TiFe (Pm-3m, No. 221) by RPBE -> elastic stiffness c33 367 GPa, elastic stiffness c44 75.1 GPa, elastic stiffness c66 75.1 GPa; vs experiment: C44 = 74.9 GPa (B2 (CsCl type), ultrasonic resonance and velocity)
NaCl-type CaSe by revPBE (remark: without LO-TO splitting) -> ω_max(Γ) 159 1/cm; vs experiment: highest zone-centre phonon = 168 cm⁻¹ (single crystal, infrared reflection)
rocksalt LiCl by HSE06+D3 -> Debye temperature 466 K; vs experiment: Debye temperature = 422 K
wurtzite-derived Zn2PN3, structure relaxed at the r²SCAN level by G0W0@r²SCAN -> calculated smallest valence-to-conduction band separation at the same k-point 5.24 eV
A-type Ce2O3 by SCAN -> spin moment at the Ce site 0.88 μB
AgTe (Pnma) by rVV10 (remark: it relaxed far from the starting structure) -> volume 28 Å³ per atom; vs experiment: volume = 25.74 Å³/atom (diffraction)
TiRh (P4/mmm, No. 123) by LAK -> formation energy -0.8 eV/atom; vs experiment: TiRh (phase not stated): formation enthalpy = -143 kJ/mol (calorimetry at 1400 K, high-temperature mixing calorimetry)
Ba2YGaTe5 (Cmc21, No. 36) by RPBE -> unit-cell parameter a 4.549 Å, length of lattice vector b 21.098 Å, cell parameter along the c axis 14.466 Å; vs experiment: a = 4.441, b = 20.035, c = 14.053 Å (153 K, diffraction, on the paper's own axes)
GaV4S8 (F-43m, No. 216) by optB86b-vdW -> unit-cell parameter a 9.607 Å; vs experiment: a = 9.665 Å (295 K, synchrotron powder X-ray diffraction)
YGa2 (P6/mmm, No. 191) by PBE -> formation energy -0.7 eV/atom; vs experiment: formation enthalpy = -204.3 kJ/mol (powder, high-temperature direct synthesis calorimetry)
Ba3InS4Cl (I4/mcm, No. 140), structure relaxed with r2SCAN+rVV10 by LC-ωPBE -> calculated smallest valence-to-conduction band separation at the same k-point 9.10 eV
scheelite-type BaWO4 (I41/a, No. 88) by RPBE -> elastic stiffness c33 64.4 GPa, elastic stiffness c44 20.4 GPa, elastic stiffness c66 21.1 GPa
NaOsO3 (Pnma, No. 62) by vdW-DF-cx -> calculated electronic band gap 0.0 eV; vs experiment: band gap = 0.1 eV (extrapolated to 0 K, by optical conductivity)
wolframite InTaO4 (P2/c) by vdW-DF-cx -> K_0 178 GPa; vs experiment: bulk modulus = 179 GPa (wolframite)
half-Heusler ErPdBi by rev-vdW-DF2 -> unit-cell parameter a 6.639 Å; vs experiment: a = 6.595 Å (300 K, powder X-ray diffraction)
tetragonal CsPb2Br5 (I4/mcm, No. 140) by r²SCAN+rVV10 -> cohesive energy (E_c) 3.14 eV/atom